Calculated properties

r²SCAN gives Ba$_4$Al [I4/m, no. 87] a density of 3.637 g cm⁻³, a mean nearest-neighbour (NN) spacing of 3.533 angstrom, a cell length a of 11.08 angstrom, a c-axis lattice parameter of 4.287 angstrom and an avg. NN distance at the Al site (8 neighbors) of 3.533 angstrom.

PBE0@PBE predicts that Hg$_3$Mg$_5$S$_7$Se [P3m1, no. 156] (+2% biaxial strain in the (0001) plane, other dimensions held) has a calculated smallest direct gap of 2.128 eV.

PET-OMat-S (machine-learned potential) predicts that AlCu11 [C2/m] has an atomic volume of 12.0 Å³ per atom.

GGA-PBEsol gives In$_4$Al$_3$As$_4$Sb$_3$ [R3m, no. 160] a formation enthalpy of -0.17 eV atom⁻¹.

r²SCAN+SOC predicts that La$_2$Pd$_4$Al$_3$Si [P-4m2, no. 115] (+0.8% biaxial strain in the (100) plane) has a calculated band gap of 0.00 eV.

r²SCAN+D3(BJ) gives C$_{16}$H$_8$N$_2$ [P-1, no. 2] (at 2 GPa) an atomic volume of 9.0 Å³ per atom. Experimentally, C16H8N2 (P-1) at ambient pressure has a volume of 10.38 Å³/atom (103 K, diffraction).

rev-vdW-DF2 predicts that MoPt$_2$Se$_3$Te$_3$ [P3m1, no. 156] has a formation enthalpy of -0.26 eV atom⁻¹.

DFT-LDA gives C$_2$H$_6$Zn [P2$_1$/c, no. 14] an atomic volume of 8.3 Å³ per atom.